Calculated properties

Within r²SCAN, the (0001) surface of Rh2CuGa4 (R-3m) is found to have a surface energy of 1.28 J/m². Within r²SCAN, silicon(IV) oxide (P2_12_12_1) is found to have an energy of formation of -3.01 eV per atom. In the lab, SiO2 (low quartz, P3121) shows a formation enthalpy of -910.86 kJ/mol, or -3.1468 eV/atom (298.15 K, fluorine combustion calorimetry). The H interstitial (H(i)) in calcium tin telluride (CaSnTe2) (R-3m) was studied in the study of a defect in HSE06 (with r2SCAN+rVV10's lattice and size correction), where its defect's donor level by HSE06, below the conduction-band bottom equals 1.18 eV, its defect's acceptor level by HSE06, above the valence-band top equals 0.35 eV, its defect's deepest level by HSE06, from the nearer band edge equals 0.35 eV and its formation energy of interstitial H⁺ at the valence-band top, from H2 gas, by HSE06 equals 1.71 eV. Within HSE06+D3, AgI (Fm-3m) is found to have a calculated least direct gap of 3.70 eV and a density of 7.22 g/cm³. Experiment gives AgI (P63mc) a band gap of 2.8 eV. Experiment gives AgI (phase not stated) a density of 5.67 g/cm³ (298 K). Within r²SCAN, Ti10Si5Te2 (Ccce) is found to have a bulk modulus of 125 GPa. Within HSE06, ScCuSn intermetallic (P6_3mc) is found to have a volume of 19.2 Å³ per atom. tin germanide (SnGe4) (I4_1/a) was studied in r2SCAN+rVV10, where its density equals 5.48 g/cm³, its energy above competing phases equals 24 meV/atom and its cohesive energy equals 3.92 eV/atom. Within r²SCAN, Na3LaH2O2 (Pmma) is found to have a net moment of 0.00 μB per atom. Within r2SCAN+D4, Sb (P-3m1) is found to have a net moment of 0.00 μB per atom. Within PBEsol, ZrFe24Ni23 intermetallic (Fmmm) is found to have a density of 8.77 g/cm³, an energy above competing phases of 59 meV/atom and a states at Fermi level of 0.68 per eV per atom. Ca3HfP2Se2 (Cmmm) was studied in r2SCAN+rVV10, where its bulk modulus equals 70 GPa. Within a learned potential, in random cells that it relaxed and DFT didn't, TmZrGa4 intermetallic (Imm2) (pair: Tm Zr) is found to have an ordering energy by a learned potential, in cells that it relaxed and DFT didn't of -1 meV per atom. Within HSE06, gadolinium vanadium oxide (GdV3O6) (C2/m) is found to have a calculated least direct gap of 2.45 eV. yttrium hafnium zirconium nitride (YHf2ZrN4) (R-3m) was studied in PBEsol, where its shear modulus equals 160 GPa and its Young's modulus equals 395 GPa. Within HSE06, radium tin oxide (RaSnO3) (Pm-3m) is found to have a calculated least direct gap of 2.22 eV. Within r²SCAN, calcium yttrium titanium oxide (Ca3Y2Ti3O12) (Ia-3d) is found to have a bulk modulus of 110 GPa. Ag2AlBSe4 (I-4) was studied in an optimally tuned hybrid (PBE-based, with a spin-orbit correction), where its calculated excess of the least direct gap over the band gap, by the optimally tuned hybrid equals 0.00 eV. zirconium vanadium silicide (ZrVSi) (I4/mmm) was studied in r²SCAN, where its density equals 5.73 g/cm³, its energy above competing phases equals 13 meV/atom, its cohesive energy equals 5.81 eV/atom and its states at Fermi level equals 0.42 per eV per atom. Within TASK, full-Heusler Fe2TaGa is found to have a calculated excess of the least direct gap over the band gap in TASK of 0.04 eV. strontium vanadium oxide (Sr5V3O13) (P6_3/m) was studied in HSE06, where its energy of formation equals -2.88 eV per atom. SrCaPd (Pnma) was studied in r²SCAN, where its energy of formation equals -0.49 eV per atom. BaThCuZnSi2 (P3m1) (temperature: 1200) was studied in PET-OMat, where its difference between the largest and the smallest expansion along the cell's axes, from 300 K to 1200 K, in dynamics under a universal potential equals 2.4 10⁻⁶/K. The (110) surface of CuAu2TaTe4 (P-42m) was studied in r2SCAN+rVV10, where its surface energy equals 0.60 J/m². Cs2GeSe3 (C2/m) was studied in r2SCAN+rVV10, where its density equals 4.31 g/cm³, its energy above competing phases equals -33 meV/atom and its cohesive energy equals 3.36 eV/atom. In the lab, Cs2GeSe3 (monoclinic) shows a density of 4.232 g/cm³ (single crystal, calculated from X-ray cell).